Simulation summary

DFT (PBEsol) predicts that Rh2PdSn (Fm-3m) has a calculated band gap of 0.00 eV.
HSE06 hybrid DFT gives Li3ScBi2 (I-42d) a calculated band gap of 1.54 eV.
Measurements on CsVO3 (Pbcm) find a band gap of 3.1 eV (powder, 295 K, diffuse reflectance). HSE06 hybrid DFT gives CsVO$_{3}$ (No. 74) a calculated band gap of 4.56 eV.
r2SCAN+U predicts that CrRhTeO$_{6}$ (No. 113) has a calculated band gap of 0.51 eV.
In the lab, Li3Bi (Fm-3m) shows a band gap of 0.7 eV (thermal gap). GW (G0W0@HSE06) predicts that cubic Li$_{3}$Bi (start: HSE06) has a calculated band gap of 1.22 eV.
HSE06 hybrid DFT predicts that Rb$_{2}$SF$_{6}$ (No. 160) has a calculated band gap of 5.23 eV.
As measured, BaF2 (Fm-3m) has a band gap of 10.6 eV (probably a direct gap, at 298 K, by two-photon absorption). HSE06 hybrid DFT predicts that BaF2 (P63/mmc) has a calculated band gap of 7.99 eV.
Measurements on LaLiS4Si (Ama2) find a band gap of 3.71 eV. HSE06 hybrid DFT predicts that tetragonal LaLiS$_4$Si (I-4) has a calculated band gap of 2.54 eV.
HSE06 hybrid DFT gives MgZrF6 (Imma) a calculated band gap of 7.10 eV.
HSE06 hybrid DFT predicts that Rb$_{2}$SnAs$_{2}$ (No. 72) has a calculated band gap of 1.58 eV.
r2SCAN+rVV10 predicts that Rb4I3Br (R-3m) has a calculated band gap of 4.31 eV.
r2SCAN meta-GGA gives ZrMoP (No. 189) a calculated band gap of 0.00 eV.
r2SCAN+rVV10 gives LiInI$_{2}$ (No. 140) a calculated band gap of 0.91 eV.
DD-r2SCANH with spin-orbit coupling predicts that La$_{2}$NbReN$_{6}$ (No. 146) has a calculated band gap of 1.52 eV.
HSE06 hybrid DFT predicts that KTaS$_{3}$ (No. 11) has a calculated band gap of 1.30 eV.
r2SCAN meta-GGA gives CuSbCl4 (I41/a) a calculated band gap of 1.46 eV.
Measurements on ZrO2 (phase not stated) find a band gap of 5.8 eV (indirect). HSE06 hybrid DFT predicts that ZrO2 (Pnma) has a calculated band gap of 5.73 eV.
r2SCAN+rVV10 gives CsHg2Br5 (I4/mcm) a calculated band gap of 2.22 eV.
HSE06 hybrid DFT gives TaIBr$_{4}$ (No. 12) a calculated band gap of 2.44 eV.
HSE06 hybrid DFT predicts that CaC$_{2}$O$_{5}$ (No. 43) has a calculated band gap of 7.10 eV.
DFT (PBE) predicts that ThVB$_{4}$ (No. 65) has a calculated band gap of 0.00 eV.
HSE06 hybrid DFT predicts that Sr$_{3}$Ga$_{2}$O$_{5}$Cl$_{2}$ (No. 139) has a calculated band gap of 3.63 eV.
r2SCAN+rVV10 gives Ti(SeO$_{3}$)$_{2}$ (No. 4) a calculated band gap of 3.05 eV.
r2SCAN meta-GGA predicts that Be$_{5}$(BF$_{4}$)$_{2}$F$_{8}$ (No. 81) has a calculated band gap of 9.12 eV.
r2SCAN+U gives LiCoMnO$_{4}$ (No. 91) a calculated band gap of 2.26 eV.
HSE06 hybrid DFT predicts that Rb$_{2}$CuAuCl$_{6}$ (No. 139) has a calculated band gap of 0.61 eV.
HSE06 hybrid DFT predicts that Rb$_{2}$GeBr$_{6}$ (No. 225) has a calculated band gap of 1.46 eV.
In the lab, AuTeI (P21/c) shows an optical gap of 0.9 eV (approximate value, spectral reflectance). HSE06 hybrid DFT gives AuTeI (P21/c) a calculated band gap of 1.42 eV.
r2SCANh predicts that NbNSe (No. 198) has a calculated band gap of 1.67 eV.
HSE06 hybrid DFT predicts that BaMg$_{4}$SnAs$_{2}$ (No. 166) has a calculated band gap of 0.50 eV.
r2SCAN meta-GGA predicts that Zr$_{8}$Rh$_{3}$Ag (No. 123) has a calculated band gap of 0.00 eV.
r2SCAN meta-GGA predicts that ScBe2Si2 (P-3m1) has a calculated band gap of 0.00 eV.